A (111) slab of orthorhombic Pd₂Te (Pnma) was studied in r2SCAN meta-GGA (remark: perhaps lowered by a distortion), where its surface formation energy equals 0.37 J/m^2.
A (112̄0) slab of rhombohedral Bi₄Te₃S₃ (R3m) was studied in r²SCAN+rVV10, where its surface formation energy equals 0.56 J/m^2.
monoclinic Ca₂CuGa (P2₁/m) was studied in r²SCAN+rVV10, where its elongation of the Wulff shape equals 1.1, its flatness of the equilibrium crystal shape equals 1.28, its Wulff area ratio A_{hkl}/A_total for the dominant form equals 27 %, its average surface energy of the equilibrium crystal shape equals 0.799 J/m^2, its formation energy ΔE_f for a 5 nm crystallite equals -0.131 eV per atom and its ECS sphericity equals 0.92.
CdO (Fm-3m) was studied in HSE06 with spin-orbit coupling, where its calculated E_gap equals 0.88 eV. Experiment gives it a band gap of 0.8 eV.
Within r²SCAN+rVV10, the (110) surface of Ag16Sn7IrTe8S16 (Fmm2) (remark: perhaps lowered by a distortion) is found to have a surface formation energy of 0.44 J/m^2.
Within r2SCAN meta-GGA, tetragonal NaPt₂Zn₄ (P4₂/mnm) is found to have a net magnetic moment μ of 0.00 Bohr magnetons per atom.
A (113) slab of tetragonal Fe₆AlSn (P4/mmm) was studied in r2SCAN meta-GGA, where its surface formation energy equals 1.79 J/m^2.
Within r2SCAN meta-GGA, trigonal YHf₂N₃ (P3̄m1) is found to have a bulk modulus B of 241 GPa.
A (010) slab of triclinic MnCd₁₂As₂₃ (P1) was studied in r²SCAN+rVV10 (remark: may be polar), where its surface formation energy equals 0.65 J/m^2.
Within r²SCAN+rVV10, monoclinic LiAcS₂ (P2₁/c) is found to have a volume per atom of 23.4 Å^3/atom.
Within HSE06 without dispersion (on r²SCAN+rVV10's structures), t-barium tetrafluorostannate (scheme: MBD-FI, parts: layers) is found to have an E_exf (HSE06, no dispersion) of -1.0 meV Å⁻².
Within r²SCAN+U ΔSCF, scaled to measurement, monoclinic Ba₂Sr(BO₃)₂ (C2/m) (site: Ba) is found to have an estimated lowest Eu²⁺ 4f→5d absorption energy of 2.68 eV.
Within the study of a defect (r²SCAN, against HSE06's band edges), interstitial P in Mg2ZrO4 (C2/m) is found to have a defect formation energy E_f (E_F at midgap, most favorable chemical potentials) of 2.02 eV and a ΔE_f of the interstitial (E_F at mid-gap, μ of the pure element) of 2.02 eV.
Within r²SCAN+D4, a (001) slab of triclinic VS₂Cl₂ (P1̄) is found to have a surface formation energy of 0.10 J/m^2.
A (201̄) slab of monoclinic TaNbO₄ (P2₁/c) was studied in the study of adsorption in HSE06+D4 (starting from r²SCAN's structures), where its E_ads of CO (HSE06+D4) equals -0.86 eV.
tetragonal KHoTe₄ (P4/nbm) was studied in r²SCAN+rVV10, where its G-modulus equals 21 GPa and its elastic modulus (E) equals 51 GPa.
Within r2SCAN meta-GGA, the (010) surface of MgIrIn (Pmmm) is found to have an electron work function of 3.61 eV.
triclinic Zr₄₂Ru₁₄O₁₄N (P1) (NSP calculation) was studied in r2SCAN meta-GGA, where its calculated E_gap equals 0.00 eV.
Within r²SCAN+rVV10, rhombohedral MgMnTe₂ (R3m) is found to have a mass density of 4.31 g/cc, a signed distance to the hull of all other phases (positive above) of 23 meV atom⁻¹ and a cohesive energy E_c of 3.35 eV per atom.
Within optB86b-vdW, a (101̄) slab of monoclinic titanium tritelluride (P2₁/m) is found to have a surface formation energy of 0.30 J/m^2.
Hg on Ga's site in ZnInGaO4 (R3m) was studied in r²SCAN, against HSE06's band edges, where its donor transition level below the conduction band minimum equals 2.13 eV, its acceptor level above the VBM equals 1.70 eV, its deepest defect level measured from the nearest band edge equals 1.31 eV, its peak emission energy E_em of the defect equals 1.08 eV and its classical capture barrier equals 0.46 eV.
Within r²SCAN+rVV10, orthorhombic Sr₂Pr₂NiCrO₈ (Amm2) is found to have a mass density of 6.41 g/cc and a signed distance to the hull of all other phases (positive above) of 11 meV atom⁻¹.
cubic Fe₆ZnInN₂ (Fm3̄m) was studied in GGA-PBEsol, where its average surface energy of the equilibrium crystal shape equals 1.859 J/m^2, its flatness of the equilibrium crystal shape equals 1, its elongation of the Wulff shape equals 1, its ECS sphericity equals 0.94 and its formation energy ΔE_f for a 5 nm crystallite equals 0.007 eV per atom.
A dilute Ni solute in Ti2CN (P4/mmm) was studied in r2SCAN meta-GGA, where its solution energy of Ni equals 2.47 eV, its solution energy of Ni referenced to its chemical potential at saturation equals 2.52 eV and its Ni solute misfit volume ΔV equals 7.6 Å³.